Mg3MnTe4 [P-4m2] by HSE => calculated E_g^dir 3.34 eV
Ca2Al2O5 [Ima2] by a search for hops corrected in HSE06 (with a learned potential, which alone relaxed some or all structures) (remark: here with no correction for the supercell's size) => HSE06 diffusion barrier for interstitial copper along the most favourable path 0.458 eV
Ca2TmInSe5 [Cmc21] by r²SCAN+rVV10 => crystallographic density D_x 5.51 g cm⁻³, decomposition energy (negative if stable) 54 meV atom⁻¹
Ta2O5 [Pmmn] by r²SCAN for the defects, against the other code's G0W0 band edges => p-type Fermi-level pinning energy relative to the G₀W₀ valence band maximum 1.54 eV, n-type doping limit below the G0W0 CBM 0.08 eV
Ca2Zn5Si [Cmcm], (100) surface by r²SCAN => work function Φ 3.87 eV
Be8GeSi7As4P12 [P1] by HSE => volume per atom 17.2 A^3/atom
Fe3In2 [R-3m] by r²SCAN => magnetic moment per atom 1.49 μB/atom
Na3AgO2 [Ibam] by r²SCAN => free energy of adsorption ΔG_ads of OH 0.41 eV, OER overpotential 0.95 V, ΔG_O* − ΔG_OH* 2.18 eV, unsigned offset of the step free energy ΔG(OH → O) from 1.6 eV 0.58 eV
PtN2 [Pa-3], Mg interstitial by r²SCAN => binding energy for single-Mg insertion -7.09 eV, voltage for inserting one magnesium atom -3.54 V, lattice volume expansion due to a single magnesium interstitial 20.8 Å³, ΔM_tot of the cell on adding one Mg atom 1.7 μB
Bi2GeS4 [R-3m] by HSE => calculated E_g^dir 1.22 eV
Cu6Zn3Si(101) surface [P21/m] by BEEF-vdW, on RPBE's structures (remark: relaxed again to a volume 8% larger than its try's) => ΔE_ads of S* (DFT, BEEF-vdW) -1.12 eV
CaY2O4 [Fd-3m] by r²SCAN+rVV10 => calculated energy gap 4.78 eV
Ho3GaS6 [Cmc21] by G0W0@r²SCAN (remark: 4f levels left out) => calculated G0W0 band gap 3.55 eV; vs measured: band gap 3.03 eV (powder, optical absorption edge)
Re3Fe [I4/mmm], (102) surface by r²SCAN => work function Φ 4.46 eV
MgCdO2 [P3m1] by r²SCAN => crystallographic density D_x 5.00 g cm⁻³, decomposition energy (negative if stable) 144 meV atom⁻¹, E_coh per atom 4.09 eV atom⁻¹
NaLa2Se3 [P-3m1] by r²SCAN+rVV10 => crystallographic density D_x 5.32 g cm⁻³, decomposition energy (negative if stable) 22 meV atom⁻¹, E_coh per atom 5.04 eV atom⁻¹, electronic density of states at the Fermi level N(E_F) 0.30 per eV per atom
Ti2V3C4 [C2/m], dilute solid solution of sulfur by r²SCAN => C-site substitutional solution enthalpy of S 0.01 eV, ΔH_sol(S on C site) at saturation 2.74 eV, relaxation volume of S on the C site 9.7 Å³
Ca4Bi2O [I4/mmm], (001) surface by r²SCAN+rVV10 => E_vac − E_CBM (semilocal DFT) 2.76 eV, IE (semilocal DFT) 3.91 eV
HoPd6Cu6 [Immm] by r²SCAN (remark: 4f moments left out) => magnetic moment per atom 0.00 μB/atom
Lu2ZrO5 [Cmcm] by PBEsol ΔSCF, scaled to measurement => estimated energy of the first Ce³⁺ 4f–5d absorption band 3.15 eV
CdGa4Sb4Se [Cm] by r²SCAN+rVV10 => CB to CB+1 separation ΔE at the CBM k-point 1.43 eV, smallest energy separation to the next band among states near the valence band maximum 0.04 eV, effective hole mass m_h* along the direction of smallest mass 0.10 m₀, largest principal effective mass of holes 1.48 m₀, depth of the highest opposite-spin valence state below the valence band maximum 0.00 eV, vertical energy spacing from the valence band edge to the next band below 0.13 eV
Ru3AuAl4 [Pmmm] by r²SCAN => magnetic moment per atom 0.00 μB/atom
Ba3Ta2O7 [I4/mmm] by HSE => max. atomic moment 0.12 μB, μ_0M 0.04 T
InCrO3 [R-3], (01-12) surface, on: cation by r²SCAN => E_ad of NH3 on a metal(loid) cation -1.39 eV
Ti6PtAu [Pm-3] by r²SCAN => magnetic moment per atom 0.00 μB/atom
RaZn(CO3)2 [R-3] by r²SCAN => E_form -1.96 eV atom⁻¹
In5Se(11-2) surface [C2/m] by r²SCAN => work function Φ 4.02 eV
ordered Hg0.4Cd0.6Te0.2Se0.8 [Imm2] by r²SCAN+rVV10 => crystallographic density D_x 6.60 g cm⁻³, decomposition energy (negative if stable) 41 meV atom⁻¹, E_coh per atom 2.36 eV atom⁻¹
Ra3GeO5(310) surface [I4/mcm] by r²SCAN (remark: perhaps lowered by a distortion) => E_surf 1.09 J m⁻²
Sc2BiSe [R-3m] by r²SCAN+rVV10 => elongation of the crystal's equilibrium form 1.02, Wulff shape flatness 1, Wulff area ratio A_{hkl}/A_total for the dominant form 100 %, surface energy weighted by Wulff facet area fractions 0.62 J m⁻², formation energy of a 5 nm nanoparticle -1.182 eV atom⁻¹, particle sphericity from the Wulff construction 0.81
Bi2Si2O7 [C2/m], (010) surface by r²SCAN => IP 5.73 eV
Sn3Se4 [Pbam] by r²SCAN => incompressibility 14 GPa